Ta₈W (I4/mmm), neutral Ta vacancy (8-fold site), calculated in a cell of 27 atoms by optB88-vdW => average DOS within approximately ±0.4 eV of the Fermi level 1.187 states/eV per atom
dicobalt boride (I4/mcm) by r2SCAN+rVV10 => average DOS within approximately ±0.4 eV of the Fermi level 0.647 states/eV per atom, DOS spin polarization near E_F -59.91 %, highest spin moment of any atom 1.445 μB [expt.: ordered moment 0.8 μB (tetragonal CuAl2-type, for Co)]
TaV₂Co₅ (I4/mmm) by DFT-PBEsol => formation energy from the elements -0.20 eV atom⁻¹
Ti₂V₂W₃ (R-3m), neutral Ti vacancy, 28-atom simulation cell, with respect to the elemental phases by SOGGA (remark: doubtful: it includes the strain energy of another functional's geometry) => formation energy E_f 3.48 eV
AgZn4 (Immm), (001) surface, 13.6 Å film by WC => E_vac − E_F 4.20 eV
Ta₄Rh₅ (I4/mmm), (100) facet, 16.8 Å slab by DFT-r2SCAN => surface formation energy 2.77 J m-2
ScHfAl4 (F-43m), neutral Hf vacancy, 48-atom cell, from the pure elements by r2SCAN+SOC (remark: doubtful: it includes the strain energy of another functional's geometry) => formation energy E_f 2.60 eV
RuNiAl₁₂ (Amm2), neutral Ni interstitial, 28-atom simulation cell, with respect to the elemental phases by DFT-HSE06 (remark: doubtful: it includes the strain energy of another functional's geometry) => formation energy E_f -0.69 eV
Ag₃Al (P-6m2) by DFT-HSE06 (remark: doubtful: the k-mesh, or the interpolation on it, may be too coarse) => average DOS within approximately ±0.2 eV of the Fermi level 0.216 states/eV per atom, average Fermi velocity 10.33 10⁵ m/s
Ba₂PdAuAl₄ (Amm2) by DFT-r2SCAN => average DOS within approximately ±0.4 eV of the Fermi level 0.469 states/eV per atom
Pt₂AuZn₃ (P4/mmm), (110) facet, 8.0 Å slab by DFT-HSE06 => E_vac − E_F 4.67 eV
TaSn2S4Se2 (C2/m), neutral Se interstitial, 27-atom cell by OFR2 => average DOS within approximately ±0.4 eV of the Fermi level 0.262 states/eV per atom
Pb3Se2Te (P2/m), (110) surface, 11.4 Å film by DFT-HSE06 => ⟨d_NN⟩ 2.924 Å, slab thickness d between the centres of the outermost atoms 10.64 Å, minimum interatomic distance 2.756 Å
NaCdSbS₃ (C2/c), neutral Cd vacancy (site 1 of 2), 24-atom simulation cell, with respect to the elemental phases by PET-OMat-S (machine-learned potential) => formation energy E_f 2.98 eV
Cs₂IrFCl₅ (I4mm), neutral F interstitial, calculated in a cell of 36 atoms by DFT-HSE06 => net magnetic moment of the simulation cell (spin only) 3 μB, highest spin moment of any atom 0.598 μB
Hf₄GeC₂S (P-6m2), neutral Hf vacancy (site 2 of 2), 32-atom simulation cell, with respect to the elemental phases by rMS-RPBEl (remark: doubtful: it includes the strain energy of another functional's geometry) => formation energy E_f 4.77 eV